Calculated properties

DFT (LDA) predicts that Zr at the Bi position in Li₂NbBiO₆ (R3) (1 of 4 replaced) (remark: doubtful) has a net spin magnetic moment per cell of 0.998 μ_B.
DFT (LDA) predicts that sphalerite-type CdTe (110) (t_film = 4.7 Å) has an ionization energy of 5.62 eV. In experiments on the (110) surface of CdTe (F-43m), the ionisation energy is 5.8 eV ((110) face).
WC gives Ba₃Sr (Fm3̄m) an electronic DOS in a window of about ±0.4 eV centered on the Fermi energy of 1.504 states/eV per atom.
PBE+D3(BJ) gives a 2D slab of BiSbSe₂Te (R3m) (1 layer thick) an ionization energy of 5.57 eV.
PET-MAD-S 1.6 (machine-learned potential) gives ScAl₂In₃N₆ (C2/m) a volume per atom of 10.9 A^3/atom.
DFT-PBEsol gives Hf₄BNO₂ (P2/m) a ρ of 13.35 g/cm3, a nearest-neighbor distance averaged over all atoms of 2.259 Å, an average distance from B to its 6 nearest neighbors of 2.244 Å and an average distance from N to its 6 nearest neighbors of 2.232 Å.
DFT-PBE gives Ge at the P position (next to 3 Al and 1 Ga) in GaAlP₂ (R3m) (-2.4% (0001) biaxial strain ({111} of the parent cubic lattice), 1 out of 16 replaced) (remark: doubtful: the moment doesn't fit the electron count, so bands are partly filled on this k-mesh) a net spin magnetic moment per cell of 0.556 μ_B and a largest atomic spin magnetic moment of 0.069 μ_B.
DFT (LDA) gives hexagonal close-packed Zn (101̄0) (t_film = 13.6 Å) a theoretical bandgap energy of 0.00 eV. Measurements on bulk Zn (P63/mmc) find a band gap of 0 eV (a metal, no gap).
r2SCAN+rVV10 gives ZnHgTe₂ (112̄0) (R3m) (t_film = 9.1 Å) a theoretical bandgap energy of 1.32 eV.
DFT-PBE predicts that the (11-20) surface of Bi2Te3-type In2Te3 (R-3m) (4.3 Å film) has a specific surface energy of 0.08 J/m².
DFT (r2SCAN) gives a neutral In-site vacancy (site 2 of 2) in In₂GaAlAs₄ (R3m) (vs. pure elements, 32 atoms/cell) (remark: doubtful) a formation energy of 3.44 eV.
hybrid DFT (HSE06) predicts that the (11-20) surface of AlCu2InO4 (P-3m1) (6.2 Å film) has a theoretical bandgap energy of 1.68 eV.
SevenNet-l3i5 (machine-learned potential) predicts that HfSiO4 (I-4m2) has a volume per atom of 11.5 A^3/atom. Experiment gives HfSiO4 (I41/amd) a volume of 10.73 Å³/atom (diffraction).
MACE-MPA-0+D3(BJ) (machine-learned potential) predicts that TaAs₂ (C2/m) has a formation energy from the elements of -0.54 eV atom⁻¹.
DFT-PBE gives MgAg (101̄0) (R3̄m) (t_film = 6.1 Å) (remark: doubtful: it includes the strain energy of another functional's geometry) a specific surface energy of 0.78 J/m².
DFT (r2SCAN) predicts that Sc at the Hf position in C15 HfZn₂ (Fd3̄m) (1 of 8 replaced) (remark: doubtful: it includes the strain energy of another functional's geometry) has a substitution energy E_sub of -0.27 eV.